First-principles data

MgCdSn2O6 (space group R3), -0.5% biaxial strain in the (0001) plane by PBEsol+D3 -> calculated energy gap 1.69 eV
CsCl-type MnHg (space group Pm-3m) by GGA-PBE (remark: not the ground state) -> average volume per atom 18.5 Å³ per atom; vs lab value: volume 18.38 Å³/atom (diffraction)
InB₃N₄ (space group C2/m) by PET-OMAD-S (machine-learned potential) (remark: doubtful: it includes the strain energy of another functional's geometry) -> formation energy -0.49 eV per atom
Cs₂PdCl₆ (cesium hexachloropalladate(IV)) (space group Fm-3m) by GGA-PBEsol (remark: without LO-TO splitting) -> highest phonon wavenumber at q = 0 (without LO–TO splitting) 338 1/cm; vs lab value: highest zone-centre phonon 338 cm⁻¹ (powder, far-infrared ATR peak)
ZrTa₂NbN₄ (space group P2/m) by PW91 -> calculated energy gap 0.00 eV
ordered AlP₀.₆As₀.₄ (space group R3m) by MACE-MPA-0 (machine-learned potential) -> formation energy -0.57 eV per atom
ordered Mg₀.₂₅Zn₀.₇₅O (space group Amm2), +2% uniaxial strain along [100], other dimensions held by rigid-ion Morse (force field) -> strain-induced change in total energy 3.326 meV/atom, uniaxial stress σ (positive in tension) 4.277 GPa
Sr₂MnAs₂O₉ (space group C2/c) by PBE+U -> average volume per atom 13.3 Å³ per atom
ordered In₀.₂₅Ga₀.₇₅Te₀.₅Se₀.₅ (space group P3m1), +2% biaxial strain in the (0001) plane, other dimensions held by HSE06@PBE -> calculated energy gap 0.35 eV
Ge₂SiN₄ (space group R3m), +4.5% biaxial strain in the (11-20) plane, other dimensions held by PET-OMAD-S (machine-learned potential) -> strain-induced change in total energy 69.09 meV/atom, direction-averaged in-plane stress σip (positive for tension) 23.72 GPa
MgCePd (space group P-62m) by GGA-PBEsol -> formation energy -0.47 eV per atom
ZrPd₄AuZn₂ (space group R-3m), at 5 GPa by GGA-PBE -> average volume per atom 15.7 Å³ per atom
Hf₂N₂O (space group Cmc2₁) by HSE06@PBE -> calculated energy gap 4.47 eV
Zn₄HfGeSi₂N₈ (space group P1) by GGA-PBE -> D_calc 6.074 g/cm^3, mean nearest-neighbor separation 1.867 Å, unit-cell edge length a 5.213 Å, unit-cell parameter b 5.503 Å, c 6.489 Å, ⟨d⟩ from the Hf site to its 4 NNs 2.039 Å
TaSiC₂ (space group P-4m2) by PET-OMat-S (machine-learned potential) -> VRH shear modulus G 56.98 GPa, E_VRH 155.3 GPa, single-crystal elastic constant C11 311.2 GPa, single-crystal elastic constant C12 84.13 GPa, single-crystal elastic constant C13 152.0 GPa, single-crystal elastic constant C33 310.1 GPa
GaAlNAs (space group Pmm2), on the lattice of GaAlNP by r²SCAN -> density of states N(E) averaged over approximately EF ± 0.2 eV 0.099 states/eV per atom
Ba₂PbSnH₈ (space group P4mm) by r²SCAN+rVV10 (remark: doubtful: it includes the strain energy of another functional's geometry) -> formation energy -0.20 eV per atom
InGaS₃ (space group I4/mcm) by MACE-MPA-0 (machine-learned potential) -> average volume per atom 20.5 Å³ per atom
TaWMo2S8 (space group P3m1) by r²SCAN+rVV10 (remark: doubtful: it includes the strain energy of another functional's geometry) -> formation energy -1.07 eV per atom
Cs4KF5 (space group C2/m) by SevenNet-l3i5 (machine-learned potential) -> B0 20 GPa
HfSnSSe₃ (space group P3m1), -1.5% biaxial strain in the (0001) plane by GGA-PBE -> calculated minimum direct band gap 0.868 eV
Zr₂Ta₃ (space group R-3m) by EAM (force field) (remark: without LO-TO splitting) -> highest phonon wavenumber at q = 0 (without LO–TO splitting) 207 1/cm
Ba₂S₃ (space group I4₁md) by GW (G0W0 from PBE) -> calculated minimum direct band gap 2.954 eV
BaCd₂S₃ (space group Cmmm), at 4 GPa by RPBE -> average volume per atom 27.0 Å³ per atom
HfZr2TiO8 (space group I-4), +1% uniaxial strain along [001] by GGA-PBEsol -> me* 2.80 mₑ
ordered WSe₁.₅Te₀.₅, 2D slab by rSCAN (remark: doubtful: it includes the strain energy of another functional's geometry) -> formation energy -0.47 eV per atom
ordered HfSSe₀.₅Te₀.₅ (space group Pm), -1.5% uniaxial strain along [010] by GGA-PBEsol (remark: doubtful: the average over energy may be far from the value at the Fermi level itself, and can even change the other way) -> density of states N(E) averaged over approximately EF ± 0.4 eV 0.343 states/eV per atom
PdNi₃GeSi₃ (space group Pm), -0.75% biaxial strain in the (100) plane by PW91 -> calculated energy gap 0.00 eV
Li₆CSe (space group P-6m2) by GGA-PBEsol -> density of states N(E) averaged over approximately EF ± 0.2 eV 0.105 states/eV per atom
VO₂ (vanadium dioxide) (space group I4/mmm), +2% uniaxial strain along [001] by GGA-PBEsol -> density of states N(E) averaged over approximately EF ± 0.4 eV 0.478 states/eV per atom, degree of spin polarisation around EF 54.20 %, largest local spin magnetic moment μ_spin 0.713 Bohr magnetons, strain-induced change in total energy 1.297 meV/atom, uniaxial stress σ (positive in tension) 0.978 GPa
MoAl (space group Cmmm), +4.5% uniaxial strain along [100], other dimensions held by rSCAN -> density of states N(E) averaged over approximately EF ± 0.2 eV 0.600 states/eV per atom
YInSc₂Al₂N₆ (space group C2) by DFT-LDA -> calculated minimum direct band gap 1.909 eV